Calculated properties

Crystal, Symmetry, System, Functional, Remark, Result, measured
hexagonal GaN, -, -, PBEsol, without LO-TO splitting, highest optical phonon frequency at Γ 677 1/cm, "highest zone-centre phonon = 692 cm⁻¹ (300 K, inelastic x-ray scattering)"
SnTaS4, No. 65, P = 3 GPa, PBE, -, density of electronic states g(E) within roughly 0.2 eV on either side of the Fermi level 0.269 states/eV per atom, -
ordered Sn0.75Si0.25O2, No. 65, (100)-plane biaxial strain: +2%, PBE+D3(BJ), -, V/N 11.7 Å^3/atom, -
ordered GeS0.25Se0.75, No. 26, -2% [100] uniaxial strain, LDA, -, direction-averaged hole mass mh (harmonic mean) 0.362 m_e, -
SnCoCu2Se4, No. 42, shear strain of +2.25% between the [100] and [010] directions, LDA, -, average nearest-neighbour interatomic distance 2.329 angstrom; shortest center-to-vertex distance in the Cu coordination polyhedron 2.351 angstrom; maximum first-shell bond length around copper 2.355 angstrom, -
MoSSe, P-6m2, at 2 GPa, PBE+D3(BJ), without LO-TO splitting, highest optical phonon frequency at Γ 461 1/cm, "MoSSe (P3m1): highest zone-centre phonon = 442 cm⁻¹ (film, 1 layer, 10 K, Raman)"
BiPbSbSe4, No. 160, -, B3PW91, "doubtful: the step to a band edge, which was taken from another method's bands, may not hold here", calculated minimum direct energy gap 0.370 eV, -
ZrTiInC, P-6m2, -, PBEsol, -, density of electronic states g(E) within roughly 0.2 eV on either side of the Fermi level 0.293 states/eV per atom, -
ordered W0.5Mo0.5N, No. 156, "+1.5% (0001) biaxial strain, out-of-plane dimension fixed", PBEsol, -, density of electronic states g(E) within roughly 0.4 eV on either side of the Fermi level 0.401 states/eV per atom, -
ordered AlAs0.5Sb0.5, No. 216, (001)-plane biaxial strain: -1.5%, MACE-MPA-0 (machine-learned potential), -, V/N 26.0 Å^3/atom, -
Cd5SSe2Te2, No. 160, "+1% uniaxial deformation along [0001], cell otherwise fixed", PBE+D3, doubtful: the gap is so narrow that the bands may be crossed or inverted, calculated energy gap 0.08 eV, -
TiHfSrPbO6, No. 25, at the lattice parameters of BaSrHfTiO6, HSE06, -, calculated energy gap 3.74 eV, -